DFT results

We ran DFT (PBEsol) on Al3Ca3LaO12Ta (No. 38) and found that its density of electronic states g(E) within roughly 0.4 eV on either side of the Fermi level is 0.243 states/eV per atom.

We ran SevenNet-0 (machine-learned potential) on AuLaTe2 (No. 166) and found that its V/N is 30.0 Å³/atom.

When Cd3O4Sn (No. 156) is calculated with PET-OMat-S (machine-learned potential) (remark: without LO-TO splitting), the top zone-centre optical mode is 445 cm-1.

When MoN2Nb (No. 58) is calculated with DFT (PBE), the density is 8.604 g/cm3 and the average nearest-neighbour interatomic distance is 2.201 Å.

We ran DFT (PBE) on A-type lanthanum(III) oxide ([0001] axis strained uniaxially by -1%) and found that its min. optical phonon freq. at Γ (imag. as negative) is 99.09 cm-1, its relative permittivity εr (electronic contribution, averaged over directions) is 4.773, its mean long-wavelength refractive index is 2.185 and its signed birefringence (nε − nω) is -0.022. In experiments on unstrained La2O3 (P-3m1), the electronic permittivity is 4 (refractive index squared) and the refractive index is 2.03 (at 589 nm).

We ran DFT (PBE) on Mn2OTe (No. 166) and found that its net magnetic moment μ is 0.00 μB/atom.

We ran PBE+D3(BJ) on S6Sn2Ti (No. 164) (ε_biax = +2.4% in the (0001) plane) and found that its unit cell dimension a is 3.664 Å, its lattice parameter c is 16.85 Å, its density is 4.048 g/cm3, its average nearest-neighbour interatomic distance is 2.548 Å, its smallest first-neighbour distance of titanium is 2.481 Å and its d_max from Ti to its first coordination shell is 2.481 Å.

We ran DFT (r2SCAN) on HgMg5S3Te3 (No. 156) and found that its harmonic average of the effective mass of holes over crystal directions is 0.549 m_0.

We ran DFT (PBE) on tridymite-type aluminum orthophosphate (No. 186) (ε_biax = +1.2% in the (0001) plane) and found that its out-of-plane strain ε⊥ for the (0001) orientation is -0.956 %.

When a 2D sheet of GeSb2Te4 (GST-124) (biaxially strained in plane by +0.75%) is calculated with MS2, the calculated minimum vertical band gap is 0.538 eV.

We ran DFT (PBE) on HfO5W (No. 6) (ε_biax = -1% in the (010) plane) and found that its calculated bandgap energy is 0.31 eV.

We ran PBE+D3 on Cu2SSe3SnZn (No. 8) (ε_biax = +2% in the (001) plane) and found that its elastic strain energy is 3.439 meV/atom and its average in-plane normal stress (+ tensile, − compressive) is 1.346 GPa.

When WC-type niobium mononitride (at a pressure of 6 GPa) is calculated with AM05 (remark: doubtful), the intraband plasma frequency ωp (E ∥ ab) is 1.826 eV and the Drude plasma frequency for light polarized along c is 1.521 eV. In experiments on NbN (Fm-3m), the plasma energy is 9.15 eV (film, Drude-Lorentz fit to a published dielectric function) and the plasma energy is 8.89 eV (film, Drude-Lorentz fit to a published dielectric function).

We ran DFT (PBEsol) on Mg2CdZnS4 (Pm) (+2.25% biaxial strain in the (010) plane, other dimensions held) and found that its harmonic average of the effective mass of holes over crystal directions is 0.442 m_0, its elastic strain energy is 9.172 meV/atom and its average in-plane normal stress (+ tensile, − compressive) is 2.985 GPa.

When InN3Sc2 (No. 164) (ε_biax = +1% in the (0001) plane) is calculated with DFT (PBE), the elastic strain energy is 2.901 meV/atom and the average in-plane normal stress (+ tensile, − compressive) is 4.223 GPa.

When BaInNaP2 (No. 115) is calculated with PET-OMAD-S (machine-learned potential), the min. optical phonon freq. at Γ (imag. as negative) is -58.00 cm-1.

When CrVO4 (chromium orthovanadate) (No. 63) (same cell size and shape as CrPO4) is calculated with DFT (r2SCAN), the net magnetic moment μ is 0.50 μB/atom.

When Al4Co3Ni (No. 146) is calculated with DFT (PBEsol), the V/N is 11.9 Å³/atom.

We ran DFT (PBEsol) on Hf3ZrO8 (Amm2) (on the lattice of Hf3TiO8) and found that its average nearest-neighbour interatomic distance is 2.050 Å and its ⟨d⟩ from the Zr site to its 4 NNs is 2.062 Å.

We ran DFT (PBEsol) on CoSe (P63/mmc) (at 1.5 GPa) and found that its density of electronic states g(E) within roughly 0.2 eV on either side of the Fermi level is 0.917 states/eV per atom and its mean magnitude of the group velocity on the Fermi surface is 3.580 10⁵ m/s.

When In4Te2SeS (P3m1) is calculated with SCAN (remark: doubtful: the gap is so narrow that the bands may be inverted), the harmonic average of the effective mass of holes over crystal directions is 0.180 m_0.

We ran DFT (PBE) on Co5B2P (I4/mcm) and found that its unit cell dimension a is 5.279 Å and its lattice parameter c is 10.50 Å. In experiments on it, a = 5.42, c = 10.2 Å (powder).

We ran PET-OMat-S (machine-learned potential) on AlGa7Pt4 (No. 38) and found that its min. optical phonon freq. at Γ (imag. as negative) is 50.10 cm-1.

We ran DFT (LDA) on AsBaNiO6Sr (No. 216) (remark: doubtful) and found that its density of electronic states g(E) within roughly 0.2 eV on either side of the Fermi level is 0.453 states/eV per atom.

When GeSi3Ti3Zr (No. 6) is calculated with r²SCAN+rVV10, the density of electronic states g(E) within roughly 0.2 eV on either side of the Fermi level is 0.272 states/eV per atom.

When Au2CdCl6Mn (No. 146) is calculated with HSE03, the maximum atom-resolved spin moment is 4.542 μ_B.

We ran DFT (r2SCAN) on Ag7Pd (No. 25) and found that its density of electronic states g(E) within roughly 0.2 eV on either side of the Fermi level is 0.267 states/eV per atom.

We ran vdW-DF-cx on TaGe (F-43m) (at 4 GPa) and found that its V/N is 23.3 Å³/atom.

We ran DFT (PBEsol) on MgO4Zn3 (No. 115) ([110] axis strained uniaxially by +3%) (remark: without LO-TO splitting) and found that its top zone-centre optical mode is 583 cm-1.

When O9Pb3SnTi2 (No. 99) is calculated with DFT (PBEsol), the unit cell dimension a is 3.942 Å, the lattice parameter c is 12.44 Å, the density is 8.419 g/cm3, the average nearest-neighbour interatomic distance is 2.049 Å, the smallest first-neighbour distance of tin is 1.990 Å and the d_max from Sn to its first coordination shell is 2.023 Å.

When InN (indium(III) nitride) is calculated with GFN1-xTB (tight binding), the min. optical phonon freq. at Γ (imag. as negative) is 67.84 cm-1.

When Cd2MgO4Zn (No. 156) is calculated with HSE06@PBE, the calculated minimum vertical band gap is 1.453 eV.